Calculated properties

| compound | symmetry | case | experiment | functional | volume [Å³ per atom] |
|---|---|---|---|---|---|
| Al2 N4 Sn1 Zn1 | I4̄, #82 | - | - | AM05 | 11.8 |
| Cu1 Li1 Zr4 | Cmmm, #65 | - | - | DFT-r2SCAN | 19.8 |
| In1 N1 Zr2 | P6₃/mmc, #194 | +1.5% equibiaxial strain in (0001) | - | PET-OMat-S (machine-learned potential) | 18.0 |
| As2 Au1 Ge1 | C2/m, #12 | pressure: 5 GPa | - | AM05 | 18.5 |
| Br1 Cl4 Fr2 Na3 | Cm, #8 | - | - | DFT-r2SCAN | 32.1 |
| Hf1 Se4 Ti1 | P2/m, #10 | - | - | r²SCAN+D3(BJ) | 23.6 |
| hexagonal zinc telluride | P6₃mc, #186 | pressure: 0.5 GPa | ZnTe (P63mc) at ambient pressure: volume 27.59 Å³/atom (diffraction) | DFT-r2SCAN | 28.3 |
| Li4SrSb2 | R-3m | - | - | DFT-r2SCAN | 23.3 |
| Be2 N3 Sb1 | Cmc2₁, #36 | pressure: 10 GPa | - | DFT-PBEsol | 9.1 |
| Sc2InAl2N5 | R3m | - | - | DFT-HSE06 | 10.3 |
| A15 Ta3Au | Pm-3n | - | volume 17.78 Å³/atom (diffraction) | TM | 17.5 |
| Cu1 Pt3 | P4/mmm, #123 | - | - | DFT-r2SCAN | 14.4 |
| Ag1 At4 In1 | I4̄, #82 | -1.6% equibiaxial strain in (001) | - | DFT-PBEsol | 41.8 |
| Mg₂SiO₄ (dimagnesium silicate) | Fd3̄m, #227 | -3.6% equibiaxial strain in (001) | unstrained Mg2SiO4 (Fd-3m): volume 9.36 Å³/atom (diffraction) | r²SCAN+D3(BJ) | 8.8 |
| wurtzite cadmium(II) sulfide | P6₃mc, #186 | under uniaxial strain of -0.75% in the [11̄00] direction | unstrained CdS (P63mc): volume 25.12 Å³/atom (diffraction) | PET-OMAD-S (machine-learned potential) | 24.7 |
| AsNO | I212121 | - | - | DFT (LDA) | 14.5 |